Calculated properties

compound & symmetry & method & bulk modulus K [GPa] & lab value \\
\hline
BaAgTe$_2$ & P4/nmm & r2SCAN & 37 & - \\
AuCu3-type YPd$_3$ & - & PBEsol & 146 & - \\
Sr3CaO4 & Cmmm & r2SCAN & 98 & - \\
YB$_2$C$_2$ & P4/mbm & r2SCAN & 185 & bulk modulus 116 GPa (polycrystal) \\
Ca5Ir19P12 & P-62m & r2SCAN & 218 & - \\
ZrV3O9 & P-1 & r2SCAN+U & 39 & - \\
Sb4SiTe7 & P-3m1 & r2SCAN+D4 & 30 & - \\
CaCu4Al2 & I4/mmm & r2SCAN & 102 & - \\
pabstite (BaSnSi3O9) & - & r2SCAN & 119 & - \\
HfMn$_2$ & P6$_3$/mmc & r2SCAN & 93 & - \\
Ba$_3$TiO$_5$ & I4/mcm & r2SCAN & 75 & - \\
Pt$_{15}$OsSe$_{16}$ & Fmm2 & r2SCAN & 94 & - \\
CsErMgTe3 & Cmcm & r2SCAN & 20 & - \\
ErUTe$_4$ & Imm2 & r2SCAN+rVV10 & 51 & - \\
CaLaGe$_2$ & Amm2 & r2SCAN & 60 & - \\
LiPtIn$_4$ & I4/mcm & r2SCAN+rVV10 & 71 & - \\
ε1-Cu3Ge & Pmmn & r2SCAN & 144 & - \\
CuAu6In3 & R-3 & r2SCAN & 100 & - \\
K2AuHg & P21/m & r2SCAN & 16 & - \\
Tb2(CN2)3 & R-3c & r2SCAN & 83 & - \\
ErAgPb & P$\bar{6}$2m & r2SCAN & 76 & - \\
CeNi2Si2 & I4/mmm & r2SCAN & 138 & - \\
LaZn$_5$ & P6/mmm & r2SCAN+rVV10 & 85 & - \\
Ba$_2$CoSi$_2$O$_7$ & P$\bar{4}$2$_1$m & r2SCAN & 93 & - \\
ordered Hf$_{0.25}$Zr$_{0.75}$O$_2$ & P1 & r2SCAN & 193 & - \\
Sr$_3$EuO$_4$ & Cmmm & r2SCAN+rVV10 & 99 & - \\
Ta2Te & P4/nmm & r2SCAN & 54 & - \\
Cu$_2$In$_2$Te$_3$S & C2 & r2SCAN & 54 & - \\
Sc3Se & Pnma & r2SCAN+rVV10 & 69 & - \\
BaPt & P63/mmc & r2SCAN+rVV10 & 58 & - \\
ScInSe$_3$ & Cmc2$_1$ & r2SCAN+rVV10 & 34 & - \\
PbW$_{17}$Se$_{36}$ & P$\bar{6}$m2 & r2SCAN+rVV10 & 49 & - \\